DFT results

Formula & Space group & Case & Functional & Remark & Result & experimental value \\
\hline
PbSnO2 (lead tin oxide) & - & two-dimensional crystal, uniaxial ε = +1.5% along the shortest lattice translation & MACE-MPA-0 (machine-learned potential) & - & energy relative to the unstrained cell 0.028 meV/atom; uniaxial stress, positive in tension 0.016 N/m & - \\
GeBi2Te4 & - & sheet & PBE0@PBE & - & theoretical band gap 1.35 eV & - \\
Ca3ZnO4 (calcium zinc oxide) & Imm2 & - & DFT (r2SCAN) & doubtful & shortest distance from Zn to another atom 1.995 Å & - \\
ordered Ga0.6Al0.4As0.4Sb0.6 & Imm2 & - & DFT (PBEsol) & - & lattice constant a 4.219 Å; lattice constant b 21.05 Å; lattice constant c 5.943 Å; density 4.897 g/cm³; mean distance to the nearest neighbour 2.526 Å; shortest distance from As to its first shell of neighbours 2.464 Å & - \\
ZrGeSi2O8 & C2 & - & rigid-ion Morse (force field) & - & lowest optical phonon at the zone centre (negative if imaginary) 74.53 cm⁻¹ & - \\
ordered Mg0.75Zn0.25O & R-3m & -2.25% equibiaxial strain in (10-10), other strain components zero & optB88-vdW & - & energy relative to the unstrained cell 12.04 meV/atom; mean in-plane stress, positive in tension -9.542 GPa & - \\
ZrSnS2Se2 & - & two-dimensional crystal, +3% in-plane biaxial strain & DFT (PBEsol) & - & theoretical band gap 0.30 eV & - \\
WPbO4 & Pnna & - & DFT (r2SCAN) & - & volume 14.1 Å³/atom & WPbO4 (I41/a): volume = 14.91 Å³/atom (diffraction) \\
CuInSSe & R3m & +1% [11-20] uniaxial strain & DFT (PBE) & - & volume 23.6 Å³/atom & - \\
Pb2ZnSeTe2 & P-3m1 & - & DFT (PBEsol) & doubtful: it includes the strain energy of another functional's geometry & energy of formation -0.31 eV/atom & - \\
ordered GaSe0.625S0.375 & P3m1 & +1% equibiaxial strain in (0001), other strain components zero & r2SCAN+D3(BJ)-ATM & - & theoretical smallest direct gap 1.389 eV & - \\
Ti4CN & I-4m2 & (001) biaxial strain, ε = +1% & rSCAN & - & theoretical band gap 0.00 eV & - \\
ordered Sn0.5Ge0.5 & F-43m & - & rev-vdW-DF2 & - & energy of formation 0.04 eV/atom & - \\
Cs2LuAgI6 (cesium lutetium silver iodide) & Fm-3m & - & DFT (PBEsol) & - & theoretical band gap 2.01 eV & - \\
K2TaCl6 & Fm-3m & - & DFT (r2SCAN) & - & density of states within about 0.2 eV of the Fermi level 0.818 states/eV per atom & - \\
ordered Ba0.5Ca0.5TiO3 & Fm-3m & (110) biaxial strain, ε = +1% & DFT (PBEsol) & - & energy relative to the unstrained cell 2.732 meV/atom; mean in-plane stress, positive in tension 3.611 GPa & - \\